DFT results

Task: estimate the DFT-r2SCAN result for IrNi3SiGe3 (space group Pm).
Answer: D(E) averaged from about 0.2 eV below to about 0.2 eV above E_F 0.283 states/eV per atom

Q: What does DFT-r2SCAN give for fcc Ni (+2.25% shear, axes [110] and [001])?
A: The D(E) averaged from about 0.2 eV below to about 0.2 eV above E_F is 1.265 states/eV per atom, the mean Fermi speed is 3.455 10⁵ m/s, the DOS spin polarization near E_F is -77.41 %, the largest atomic spin magnetic moment is 0.756 Bohr magnetons, the strain energy is 2.431 meV per atom and the tangential stress is 3.178 GPa.
In experiments on unstrained Ni (Fm-3m), the ordered moment is 0.6 μB (for Ni, reduced to saturation at 0 K).

Q: What does DFT-PBE give for MoAs2 (space group C2/m) (+5.4% shear, axes [001] and [010])?
A: The D(E) averaged from about 0.2 eV below to about 0.2 eV above E_F is 0.343 states/eV per atom.

Task: estimate the DFT-r2SCAN result for SrNb2C2 (space group P2/m) (ε_biax = -3% in the (001) plane, all other strains zero).
Answer: D(E) averaged from about 0.2 eV below to about 0.2 eV above E_F 0.507 states/eV per atom, strain energy 27.07 meV per atom and average in-plane stress (σ_xx + σ_yy)/2 (tensile > 0) -8.482 GPa

Task: estimate the DFT-PBEsol result for L11 CoPt.
Answer: D(E) averaged from about 0.2 eV below to about 0.2 eV above E_F 1.019 states/eV per atom, mean Fermi speed 4.077 10⁵ m/s, DOS spin polarization near E_F -63.89 %, shear modulus (VRH average) 127.0 GPa, modulus of elasticity (Hill average) 326.9 GPa and largest atomic spin magnetic moment 1.895 Bohr magnetons
Experimentally, CoPt (P4/mmm) has an ordered moment of 1.7 μB (for Co, on a powder). Experimentally, CoPt (phase not stated) has a Young's modulus of 196.13 GPa (tempered after quenching, partly ordered).

Task: estimate the revPBE result for Ta3Mo4 (space group C2/m).
Answer: D(E) averaged from about 0.2 eV below to about 0.2 eV above E_F 0.486 states/eV per atom

Q: What does GFN1-xTB (tight binding) give for Si5C3Ge2 (space group R3m) (at a pressure of 1.5 GPa)?
A: The D(E) averaged from about 0.2 eV below to about 0.2 eV above E_F is 0.328 states/eV per atom.

Q: What does DFT-PBE give for Fe2OTe (space group P21/m) (with the lattice vectors of Co2OTe)?
A: The D(E) averaged from about 0.2 eV below to about 0.2 eV above E_F is 0.523 states/eV per atom and the largest atomic spin magnetic moment is 2.877 Bohr magnetons.